Within DFT-PBEsol, Cu8FeCo in Cmmm is found to have a volume of 11.2 Å3/atom.
Within DFT-PBEsol, ordered NbSe₀.₅S₀.₅ in Cm (-2% biaxial strain in the (001) plane) is found to have a volume of 15.9 Å3/atom.
Within MACE-MPA-0 (machine-learned potential), V3Ru2 in C2/m is found to have a volume of 13.5 Å3/atom.
Ba₂Ga₇Sn in P4̄m2 was studied in PET-OMat-S (machine-learned potential), where its volume equals 24.5 Å3/atom.
As measured, CaSnO3 (R-3) has a volume of 13.29 Å³/atom (diffraction). Within rigid-ion Morse (force field), calcium stannate in R3̄ is found to have a volume of 13.4 Å3/atom.
Within PET-OMAD-S (machine-learned potential), HgPbSe₂ in R3̄m is found to have a volume of 25.4 Å3/atom.
Within DFT-PBEsol, C₂MoNb in P6̄m2 is found to have a volume of 10.7 Å3/atom.
Within SevenNet-l3i5 (machine-learned potential), AlCdCuS₃ in Cm is found to have a volume of 21.0 Å3/atom.
Cd₂PbSe₄Sn in C2 was studied in DFT-r2SCAN, where its volume equals 25.7 Å3/atom.
Within DFT-HSE06, GeN₄Y₂Zn in I4̄2m is found to have a volume of 14.7 Å3/atom.
As measured, AgAsCa (P-62m) has a volume of 21.32 Å³/atom (diffraction). AgAsCa in P6₃mc was studied in N12-SX, where its volume equals 21.8 Å3/atom.
As measured, Fe2GaTi (Fm-3m) has a volume of 12.54 Å³/atom (diffraction). Within DFT-r2SCAN, Heusler Fe₂GaTi (remark: doubtful) is found to have a volume of 13.2 Å3/atom.